formula & space group & theory & bulk elastic modulus [GPa] & expt. \\
\hline
marcasite-type FeSe2 & Pnnm & PBE0 & 108 & bulk modulus = 114.1 GPa (marcasite, single crystal, 298 K, third-order Birch-Murnaghan fit, K0' fixed at 4.6, single-crystal X-ray diffraction) \\
rock-salt ZrN & Fm-3m & vdW-DF3-opt2 & 262 & bulk modulus = 249 GPa (cubic rocksalt) \\
alpha-BeH2 & No. 72 & r2SCAN meta-GGA & 27 & - \\
B4Re & No. 194 & optB88-vdW, Reuss's bound, as under hydrostatic pressure & 294 & - \\
hcp Gd & P63/mmc & B3LYP & 38 & bulk modulus = 37.9 GPa (α, close-packed hexagonal, 300 K) \\
cubic Sc2O3 & Ia-3 & DFT (PBE) & 167 & bulk modulus = 154 GPa \\
CInTi2 MAX phase & - & PET-OMAD, Reuss's bound at 300 K, on a structure that the potential relaxed and DFT didn't & 124 & bulk modulus = 148 GPa (MAX phase) \\
cubic SrF2 & Fm-3m & r2SCANh & 75 & bulk modulus = 69.1 GPa (isothermal, piston-cylinder compression) \\
B2 AlCo & - & DFT-LDA & 209 & bulk modulus = 162 GPa (CsCl type) \\
B6Ca & No. 221 & optB88-vdW & 152 & bulk modulus = 170 GPa (powder, synchrotron XRD in a diamond anvil cell at room temperature) \\
α-Fe2O3 & No. 167 & r2SCAN+D4 & 219 & bulk modulus = 207 GPa (corundum type (alpha), single crystal, single-crystal XRD compression) \\
CeCoIn5 & No. 123 & revPBE & 60 & bulk modulus = 78.2 GPa (tetragonal HoCoGa5 type, powder, 295 K, high-pressure x-ray diffraction) \\